DFT results

crystal  space group  theory  remark  result  observed
Sr3PO4N  P63mc  r²SCAN  -  net moment 0.00 μB/atom  -
TiNbPt8  R-3m  r²SCAN  -  density 18.39 g/cm³; energy above competing phases 30 meV/atom; cohesive energy 6.32 eV/atom; states at Fermi level 0.55 per eV per atom  -
Hg2ScO2  P-3m1  the learned potential PET-MAD, at its own relaxed structure and not DFT's  -  volume in a learned potential, at its own relaxed structure 16.44 Å³ per atom; formation energy in a learned potential, at its own relaxed structures -1.904 eV per atom; energy above rivals in a learned potential, at its own relaxed structures 116 meV per atom  -
CdI2-type magnesium diiodide  -  DD-RSH-CAM with spin-orbit coupling  -  calculated band gap 5.09 eV  -
ZnTe–MgTe mixed crystal with 20% MgTe and P impurities at a density of 10^17.9 cm⁻³ (growth conditions: 850 °C, anion share 0.55)  -  Ours   (r2SCAN)  -  log10 of the holes per cm³ 17.81; log10 of the solubility per cm³ 19.59; supersaturation -0.720 eV  -
Ra2ZnBi2  Ibam  r2SCAN+rVV10  -  volume 39.8 Å³/atom  -
BaCu4S3  Cmcm  r²SCAN  -  energy of formation -0.79 eV/atom  -
MgZrSb2O8  P2  r²SCAN  -  binding energy of a hydrogen-like donor 40.79 meV; orbital radius of a hydrogen-like donor 12.0 Å; static permittivity that screens a point charge 14.5  -
NdRh4Ga4  P4/nmm  r²SCAN  -  volume 16.2 Å³/atom  -
Rb2Rh3Pb5  R-3m  GGA-PBE  -  energy of formation -0.11 eV/atom  -
half-Heusler HfCoSb  -  r2SCAN+rVV10  -  density 11.00 g/cm³; energy above competing phases -251 meV/atom; cohesive energy 5.53 eV/atom  -
rhombohedral yttrium oxide fluoride  R-3m  HSE  -  calculated least direct gap 6.64 eV  band gap = 7.2 eV (powder)
KRuAs  P4/nmm  r2SCAN+rVV10  -  density 5.27 g/cm³; cohesive energy 4.00 eV/atom; states at Fermi level 0.215 per eV per atom  -
KAuH2  R-3m  r²SCAN  -  volume 21.5 Å³/atom  -
Cd2SbCl7  R-3m  r2SCAN+rVV10  -  volume 35.0 Å³/atom  -
disodium molybdate (Na2MoO4)  Cmcm  r²SCAN  -  net moment 0.00 μB/atom  -
CaTi(BO3)2  P-31c  r²SCAN  -  net moment 0.00 μB/atom  -
CsVO2(OH)2  Fdd2  r²SCAN  -  net moment 0.00 μB/atom  -
LuRu3B2  P6/mmm  r²SCAN  -  net moment 0.00 μB/atom  -
GaInAs2/Ga3InAs4 (anion first, Zn–S pairs, ε = −1% in Ga3InAs4)  -  VASP (LAK)  positive if it keeps its carrier in the second material  valence band offset 0.488 eV; conduction band offset -0.674 eV  -
InGaS3  P-3m1  HSE06+D3  -  volume 21.5 Å³/atom  -
NiSi2 on Si, type A, Pt first, doped to 3 × 10²⁰ cm⁻³  -  Ours   (PBE)  -  electron barrier 0.399 eV; work of separation 1.86 J/m²; Fermi level's depth in the slab's own bands 0.00 eV; log10 of the p-type contact resistivity -8.99 Ω cm²  -
MgO: MgO with 1 C and 2 H added, and 1 Mg removed, in charge state +2, structure 1e536a  -  Ours   (PBEsol)  -  energy from the start -5.38 eV  -
L21 CuAuZn2  -  GGA-PBE  -  density 11.04 g/cm³; energy above competing phases 9 meV/atom; cohesive energy 2.34 eV/atom; states at Fermi level 0.25 per eV per atom  -